Calculations on AlB2-type hafnium diboride [No. 191] with DFT (r2SCAN) yield an electrical resistivity along the a axis at 300 K of 4.8 micro-ohm cm and a resistivity parallel to c at 300 K of 5.8 micro-ohm cm. When it is measured, the resistivity is 10 μΩ cm and the resistivity is 8.8 μΩ cm (293 K).
Calculations on NbMoNi6 [No. 25] with DFT (r2SCAN) yield an electrical resistivity along the a axis at 300 K of 42 micro-ohm cm, a b-axis resistivity at 300 K of 15 micro-ohm cm and a resistivity parallel to c at 300 K of 69 micro-ohm cm.
With PBEsol with spin–orbit coupling, we obtain for Ca2Pt4P3 [No. 119] (remark: Its bands change steeply within kT of the Fermi level, as in a semimetal, so the values depend strongly on where the functional puts the bands' edges) an electrical resistivity along the a axis at 300 K of 310 micro-ohm cm and a resistivity parallel to c at 300 K of 890 micro-ohm cm.
With DFT (PBEsol), we obtain for Cu2Sb-type MnAlGe [P4/nmm] an electrical resistivity along the a axis at 300 K of 39 micro-ohm cm and a resistivity parallel to c at 300 K of 53 micro-ohm cm. In the lab, it shows a resistivity of 148 μΩ cm (in the basal plane, 300 K, four-probe).
Calculations on La5InAl5 [No. 187] with DFT (r2SCAN) yield an electrical resistivity along the a axis at 300 K of 140 micro-ohm cm and a resistivity parallel to c at 300 K of 150 micro-ohm cm.
Calculations on ErNiAl4 [No. 63] with DFT (r2SCAN) yield an electrical resistivity along the a axis at 300 K of 12 micro-ohm cm, a b-axis resistivity at 300 K of 41 micro-ohm cm and a resistivity parallel to c at 300 K of 16 micro-ohm cm.
Calculations on Ti3GeO [No. 63] with DFT (r2SCAN) yield an electrical resistivity along the a axis at 300 K of 41 micro-ohm cm, a b-axis resistivity at 300 K of 85 micro-ohm cm and a resistivity parallel to c at 300 K of 37 micro-ohm cm.
With DFT (r2SCAN), we obtain for CaAuIn2 [No. 63] an electrical resistivity along the a axis at 300 K of 13 micro-ohm cm, a b-axis resistivity at 300 K of 19 micro-ohm cm and a resistivity parallel to c at 300 K of 14 micro-ohm cm. Measurements on it find a resistivity of 25 μΩ cm (295 K).